chalcopyrite AgInS2 (I-42d)
functional: PBEsol
atomic volume: 23.8 Å3/atom
experiment: volume = 24.16 Å³/atom (diffraction)

rhombohedral GeInTe₂ (No. 166), -0.5% [1-100] uniaxial strain
functional: r²SCAN
atomic volume: 28.3 Å3/atom

orthorhombic AlHf₂Rh₆Sc₃ (No. 71), ε_biax = -2.4% in the (010) plane
functional: HSE06
atomic volume: 16.3 Å3/atom

trigonal ordered Mg₀.₅Cd₀.₅S (No. 156), -1% [1-100] uniaxial strain
functional: r²SCAN
atomic volume: 23.9 Å3/atom

MoN2 (P63/mmc), -2.4% uniaxial strain along [11-20]
functional: PBEsol
atomic volume: 9.2 Å3/atom

rhombohedral Ni₃O₆Pt (No. 146), ε_biax = +1% in the (0001) plane
functional: PBEsol
atomic volume: 9.6 Å3/atom

β-tin monotelluride, +3% [110] uniaxial strain
functional: LDA
atomic volume: 30.9 Å3/atom
experiment: unstrained SnTe (Fm-3m): volume = 31.45 Å³/atom (diffraction)

tetragonal Ag₃AlTi₄ (No. 139)
functional: PBEsol
atomic volume: 16.2 Å3/atom

orthorhombic Al₂HfZn (No. 65)
functional: HSE03+SOC
atomic volume: 16.6 Å3/atom

rhombohedral HfPtS₂ (No. 166)
functional: SOGGA
atomic volume: 18.6 Å3/atom

HfHgCu4 (F-43m)
functional: LDA
atomic volume: 13.4 Å3/atom

Hf2InC (R3m)
functional: LDA
atomic volume: 16.8 Å3/atom

orthorhombic Ca₂O₃V (No. 71), -0.8% [010] uniaxial strain
functional: r²SCAN+D3(BJ)
atomic volume: 12.0 Å3/atom

HfPtCuIn (F-43m)
functional: WC
atomic volume: 16.8 Å3/atom

rhombohedral ordered Al₀.₅Ga₀.₅F₃ (No. 148)
functional: WC
atomic volume: 11.1 Å3/atom

cubic Ba₃MgO₄ (No. 221)
functional: LDA
atomic volume: 18.5 Å3/atom

trigonal S₄SeTeZn₆ (No. 156)
functional: r²SCAN
atomic volume: 21.5 Å3/atom

tetragonal Cu₂MgO₂S₂Sr₂ (No. 139)
functional: r²SCAN
atomic volume: 15.6 Å3/atom

tetragonal CoPb₂ (No. 140)
functional: PET-OMat-S (machine-learned potential)
atomic volume: 21.8 Å3/atom

CuInAu2Sn2 (R3m)
functional: PBEsol
atomic volume: 21.8 Å3/atom

tetragonal Ga₂La (No. 141)
functional: HSE06
atomic volume: 23.9 Å3/atom
experiment: Ga2La (P6/mmm): volume = 23.72 Å³/atom (293 K, diffraction)

monoclinic Hf₂S₂Se₄Ti (No. 12)
functional: r²SCAN+D3(BJ)
atomic volume: 23.3 Å3/atom

Ba2AuAs (Fm-3m)
functional: r²SCAN
atomic volume: 31.7 Å3/atom

trigonal AuBiGe (No. 156)
functional: PBEsol
atomic volume: 23.0 Å3/atom